How well do first-principles methods describe hollandite-type KCr4O8?

Curie temperature: calculated: r2SCAN 516 K | expt.: 180 K (hollandite)
Net moment: calculated: PBEsol 0.692 μB/atom; r2SCAN 0.692 μB/atom; r2SCAN+rVV10 0.692 μB/atom; r2SCAN+U 0.692 μB/atom; PBE+U 0.692 μB/atom | expt.: 0.68 μB (saturation moment per atom)
Lattice constant a: calculated: r2SCAN 9.745 Å; PBE+U 9.941 Å | expt.: 9.76 Å
Lattice constant c: calculated: r2SCAN 2.937 Å; PBE+U 3.001 Å | expt.: 2.93 Å